Computed values

## MoReS4 (Cm)
optB88-vdW results
volume: 18.2 A^3/atom

## TiTaC2 (P4/mmm)
PBE results
volume: 10.7 A^3/atom

## trigonal In2NAs (P3m1, No. 156)
MACE-MPA-0 (machine-learned potential) results
volume: 21.9 A^3/atom

## tetragonal GaBaLiP2 (I-4m2, No. 119)
MACE-MPA-0 (machine-learned potential) results
volume: 21.9 A^3/atom

## cubic ordered Sr0.5Ca0.5 (Pm-3m, No. 221)
PBE results
volume: 45.9 A^3/atom

## tetragonal NiMn2Si (I-4m2, No. 119)
MACE-MPA-0 (machine-learned potential) results
volume: 11.3 A^3/atom

## orthorhombic SnCsI3 (Pnma, No. 62)
PET-OMat-S (machine-learned potential) results
volume: 47.3 A^3/atom
lab value: volume 43.59 Å³/atom (300 K, diffraction)

## Cu2InScO4 (P-3m1)
MACE-MPA-0 (machine-learned potential) results
volume: 13.7 A^3/atom

## zinc-blende CdS (F-43m, No. 216)
PBEsol+D3(BJ) results
volume: 23.9 A^3/atom
lab value: volume 24.81 Å³/atom (diffraction)

## orthorhombic CrWSi4 (Cmmm, No. 65)
LDA results
volume: 12.5 A^3/atom

## ScF3 (R-3c)
LDA results
volume: 15.7 A^3/atom
lab value: ScF3 (Pm-3m): volume 16.15 Å³/atom (300 K, diffraction)

## Ba2Sr2Hf3ZrO12 (P4mm)
PBEsol results
volume: 14.1 A^3/atom

## tetragonal Bi3Sr2Rb5 (I4/mmm, No. 139)
PET-OMAD-S (machine-learned potential) results
volume: 46.2 A^3/atom

## rhombohedral Al2GaScO6 (R3, No. 146)
PBE results
volume: 9.8 A^3/atom

## orthorhombic ordered CrAs0.5Sb0.5 (Pmn2_1, No. 31)
PET-OMat-S (machine-learned potential) results
volume: 18.4 A^3/atom

## trigonal GeSSe (P3m1, No. 156)
LDA results
volume: 20.1 A^3/atom

## rhombohedral InCuO2 (R3m, No. 160)
PBEsol results
volume: 13.5 A^3/atom
lab value: InCuO2 (R-3m): volume 13.60 Å³/atom (diffraction)

## monoclinic CoIrSi2 (P2_1, No. 4)
MACE-MPA-0 (machine-learned potential) results
volume: 12.1 A^3/atom

## tetragonal SnCuO2 (P4mm, No. 99)
PBE+D3(BJ) results
volume: 15.0 A^3/atom

## orthorhombic Sn2CdMgO6 (Pmc2_1, No. 26)
SevenNet-0 (machine-learned potential) results
volume: 12.1 A^3/atom

## tetragonal NiLaSi (I4_1md, No. 109)
PBE results
volume: 20.5 A^3/atom

## GaAl2As3 (Imm2)
PET-OMat-S+D3(BJ) (machine-learned potential) results
volume: 22.8 A^3/atom

## trigonal Sn3SrBa2O9 (P-3m1, No. 164)
PBE results
volume: 14.4 A^3/atom

## orthorhombic AlMnO2Cl2 (Pmm2, No. 25)
rVV10 results
volume: 15.8 A^3/atom

## tetragonal B3P2As (I-4m2, No. 119)
GFN1-xTB (tight binding) results
volume: 12.3 A^3/atom

## Hf3S3TeSe2 (P31m)
PBE+D3(BJ) results
volume: 23.9 A^3/atom

## Al3GaN2As2 (Fmm2)
PBEsol results
volume: 15.8 A^3/atom

## orthorhombic PtSi (Pnma)
PW91 results
volume: 15.6 A^3/atom
lab value: volume 14.95 Å³/atom (diffraction)

## rhombohedral CoNiO2 (R-3m, No. 166)
PBEsol results
volume: 9.3 A^3/atom

## cubic Ti2SrBaO6 (Fm-3m, No. 225)
LDA results
volume: 11.9 A^3/atom

## monoclinic AgCs5SeS2 (Cm, No. 8)
PET-OMAD-S+D3(BJ) (machine-learned potential) results
volume: 36.5 A^3/atom

## Be2GaTi3 (P-3m1)
PBEsol results
volume: 13.4 A^3/atom